Simulation summary

Formula  Space group  System  Method  Remark  Result  expt.
InAl2Sb3  P3m1  -  MACE-MPA-0+D3(BJ) (machine-learned potential)  -  volume per atom 30.7 Å^3/atom  -
CdHgSTe  P3m1  +1% biaxial strain in the (0001) plane  PW91  without LO-TO splitting  maximum zone-center phonon frequency (no LO-TO splitting) 249 cm-1  -
4H-ZnS  P63mc  started as P63mc  DFT-r2SCAN  without LO-TO splitting  maximum zone-center phonon frequency (no LO-TO splitting) 340 cm-1  ZnS (F-43m): highest zone-centre phonon 277.5 cm⁻¹ (16 K, Raman scattering)
TiVCu3Pb3  P4mm  -  DFT-PBEsol  -  density of electronic states g(E) within roughly 0.2 eV on either side of the Fermi level 0.792 states/eV per atom; DOS spin polarization near E_F 37.51 %; maximum atom-resolved spin moment 1.858 Bohr magnetons  -
Pb2 S1 Te1  Pmm2, no. 25  +3% (100) biaxial strain, out-of-plane dimension fixed  DFT-PBEsol  -  hole effective mass (harmonic mean over directions) 0.129 mₑ; strain energy per atom 14.79 meV/atom; average in-plane normal stress (+ tensile, − compressive) 2.394 GPa  -
C1 Mo1 N3 Ti3  Amm2, no. 38  ε_biax = -1% in the (001) plane  MACE-MPA-0 (machine-learned potential)  -  strain energy per atom 3.839 meV/atom; average in-plane normal stress (+ tensile, − compressive) -6.591 GPa  -
Bi2 P2 Te3  R3̄m, no. 166  cell parameters taken from Bi₂P₂Se₃  DFT-r2SCAN  -  density of electronic states g(E) within roughly 0.2 eV on either side of the Fermi level 0.484 states/eV per atom  -
Fe4AsPCl2  P4mm  spins ferromagnetic  PBE+D3(BJ)  -  volume per atom 17.0 Å^3/atom  -
Ba1 Hf1 O6 Sr1 Ti1  Pmmm, no. 47  +0.75% uniaxial deformation along [001]  MACE-MPA-0 (machine-learned potential)  -  volume per atom 13.6 Å^3/atom  -
O3 Sn1 Ti1  -  ultrathin sheet, cell parameters taken from SnHfO₃  DFT-PBEsol  -  nearest-neighbor distance averaged over all atoms 2.036 Å; distance between the outermost atomic planes 4.046 Å; average distance from the Ti site to its 6 nearest neighbors 1.998 Å  -
Hf1 O6 Sn1 Sr2  P4/mmm, no. 123  -  DFT-PBE  -  calculated electronic band gap 2.83 eV  -
NaCl-type SrSe  -  ε_biax = +2% in the (001) plane  WC  doubtful  electron band mass 0.39 mₑ  -
CdCu3S3Se  Amm2  -  DFT-PBE  -  volume per atom 20.2 Å^3/atom  -
Ba4 O15 Pb1 Zr5  Cmmm, no. 65  -  DFT-r2SCAN  doubtful  hole effective mass (harmonic mean over directions) 1.379 mₑ  -
Pb1 S2 Sn1  P4/mmm, no. 123  -  DFT-PBEsol  without LO-TO splitting  maximum zone-center phonon frequency (no LO-TO splitting) 144 cm-1  -
Ge1 O4 Sn1  I4₁md, no. 109  +3% (001) biaxial strain, out-of-plane dimension fixed  DFT-r2SCAN  -  hole effective mass (harmonic mean over directions) 1.515 mₑ  -
In1 Na1 O1  P4/mmm, no. 123  -  DFT-PBEsol  -  density of electronic states g(E) within roughly 0.4 eV on either side of the Fermi level 0.231 states/eV per atom  -
W2PtS6  P3m1  -  DFT (LDA)  doubtful: it includes the strain energy of another functional's geometry  formation energy -0.62 eV/atom  -
fluorite-type AuGa₂  -  -  PW91+SOC  -  volume per atom 19.8 Å^3/atom  volume 18.57 Å³/atom (diffraction)
Ir3 Ru7  P6̄m2, no. 187  -  DFT-PBEsol  -  density of electronic states g(E) within roughly 0.2 eV on either side of the Fermi level 0.843 states/eV per atom  -
B1 Bi2 In1  R3m, no. 160  -  DFT-r2SCAN  -  density of electronic states g(E) within roughly 0.2 eV on either side of the Fermi level 0.492 states/eV per atom; mean carrier speed at the Fermi energy 6.673 10⁵ m/s  -
Mo1 Si6 W2  C222, no. 21  ε_biax = +3% in the (001) plane  DFT-HSE06  -  calculated electronic band gap 0.32 eV  -
C2 Pd1 Rb2  P3̄m1, no. 164  -  rSCAN  -  volume per atom 26.5 Å^3/atom  volume 26.30 Å³/atom (diffraction)
Ge2 Te5 V2  P3̄m1, no. 164  -  MACE-MPA-0 (machine-learned potential)  doubtful: it includes the strain energy of another functional's geometry  formation energy -0.13 eV/atom  -
cubic perovskite SrRuO₃  -  -  DFT-r2SCAN  not the ground state; doubtful  net magnetization 0.44 μB per atom  SrRuO3 (GdFeO3-type orthorhombic perovskite, Pnma): saturation moment per atom 0.32 μB (approximate)
Cs2 I6 Li1 Sb1  P4/mmm, no. 123  -  PET-OMat-S (machine-learned potential)  -  incompressibility 12 GPa  -
Cd3 S4 Zn1  Pm, no. 6  P1 site ordering, fraction of unlike pairs = 42%  DFT-PBEsol  -  calculated electronic band gap 1.20 eV  -
cubic SrF2  Fm-3m  -  DFT-PBEsol  -  volume per atom 16.0 Å^3/atom  volume 15.54 Å³/atom (diffraction)
NbMo3C2N2  Pm  -  PET-MAD-S 1.6 (machine-learned potential)  -  formation energy -0.40 eV/atom  -
Re1 Sb4  P1̄, no. 2  ε_biax = +0.5% in the (100) plane  DFT-PBEsol  -  volume per atom 26.2 Å^3/atom  -
TaReSe3Te  P3m1  -  rev-vdW-DF2  -  calculated electronic band gap 0.00 eV  -
In3GaN4  Pm-3m  -  DFT-r2SCAN  -  longitudinal sound speed in the polycrystalline material 6.503 km s⁻¹; polycrystalline shear wave velocity 3.713 km s⁻¹; θ_D from elastic constants 536.8 K  -